First-principles data

| crystal | symmetry | case | functional | cell volume per atom [Å^3/atom] | experimental value |
|---|---|---|---|---|---|
| Pt | - | at 10 GPa | GFN1-xTB (tight binding) | 16.5 | Pt (Fm-3m) at ambient pressure: volume 15.09 Å³/atom (diffraction) |
| LaSr3 | Pm-3m | - | DFT (PBEsol) | 46.5 | - |